Calculations on TiIr4Cu (F-43m) with r²SCAN-L yield a V/N of 15.9 Å3/atom.
With PET-MAD-S 1.6+D3(BJ) (machine-learned potential), we obtain for BClBrI (P21/m) (+1% (010) biaxial strain) a V/N of 32.2 Å3/atom.
With Stillinger-Weber (force field), we obtain for Zn4STe3 (R3m) a V/N of 26.1 Å3/atom.
With r²SCAN, we obtain for Mn6NiBi2 (P-62m) (-3% biaxial strain in the (10-10) plane) a unit-cell edge length c of 3.337 Å, a volumetric mass density of 8.167 g cm⁻³, a ⟨dNN⟩ of 2.574 Å, a shortest Mn nearest-neighbour distance of 2.445 Å, a largest Mn–ligand distance in the first coordination shell of 2.560 Å and a lattice strain perpendicular to the (10-10) planes of 3.613 %.
With PBEsol, we obtain for In4GaP4Bi (R3m) (-1% (0001) biaxial strain) a V/N of 26.2 Å3/atom.
With GAM, we obtain for CaAgSb (P-6m2) (remark: doubtful: it relaxed to a cell whose proportions differ from the given one's by over 8%) a calculated E_gap of 0.00 eV.
Calculations on SrScAg2Ga2 (P-3m1) (uniaxial strain ε = +1.5% along [0001]) with r²SCAN yield a V/N of 22.4 Å3/atom.
Calculations on LiPd2Sb (Fm-3m) with HSE06 yield a bulk modulus B of 119 GPa.
Calculations on U2NBiSe2 (P-4m2) with SevenNet-0 (machine-learned potential) yield a lowest zone-center optical phonon frequency (negative if imaginary) of -200.6 cm-1.
With r²SCAN, we obtain for antifluorite dimagnesium silicide (+2.4% axial strain along [111] at fixed cross-section) a lowest zone-center optical phonon frequency (negative if imaginary) of 254.6 cm-1.
Calculations on Ca2MgNi4Sn3 (P-4m2) with LAK yield a DOS within ~0.2 eV of EF of 0.618 states/eV per atom.
With r²SCAN+D3(BJ), we obtain for PbTeS4 (P2/m) a mean distance d_avg of the 6 nearest atoms from the Pb site of 2.698 Å.
Calculations on magnesium tetraboride (Pnma) (+3.6% (001) biaxial strain) with MS-PBEl yield an elastic strain energy of 21.01 meV per atom and an average of the two in-plane principal stresses (tension taken as positive) of 10.15 GPa.
With OFR2, we obtain for Sn2HgBi2 (I4/mmm) (remark: doubtful: it includes the strain energy of another functional's geometry) a heat of formation of 0.15 eV per atom.
With r²SCAN, we obtain for Co3Pb (Cmcm) (remark: doubtful: it relaxed to a cell whose proportions differ from the given one's by over 8%) a magnetic moment of 1.31 μB per atom.
Calculations on LuAuP2 (P4/nmm) with HSE06 yield a DOS within ~0.2 eV of EF of 0.190 states/eV per atom.
Calculations on an isolated sheet of TiSn3Se8 (uniaxially strained in-plane by +0.75%, normal to a shortest lattice vector) with MS0 yield an electron affinity (EA) of 5.74 eV.
Calculations on Pd2PtCo5 (Cmmm) with PBEsol yield a magnetic moment of 1.23 μB per atom.
With r²SCAN+SOC, we obtain for Sc2PbSb (Cmcm) a V/N of 25.3 Å3/atom.
With PBEsol, we obtain for Rb4CuAu3O8 (Cm) (at 0.5 GPa) (remark: doubtful: two programs disagree under PBEsol) a calculated E_gap of 0.64 eV.
Calculations on lanthanum orthotantalate (I41/amd) with rSCAN (remark: doubtful) yield a hole effective mass (harmonic mean over directions) of 1.651 m0.
Calculations on urea (CH4N2O) (P-421m) (at 1 GPa) with HSE06+D3 yield a calculated E_gap of 6.78 eV. Experimentally, CH4N2O (P-421m) at ambient pressure has an optical gap of 6.18 eV (optical data).
With PBEsol, we obtain for Fe3Co5 (Pmm2) (at the lattice parameters of Ir3Co5) (remark: doubtful: a control may not isolate what it is meant to, or may not be quite as described) a magnetic moment of 2.01 μB per atom.
Calculations on Nb2WMo6 (C2/m) with r²SCAN yield a calculated E_gap of 0.00 eV.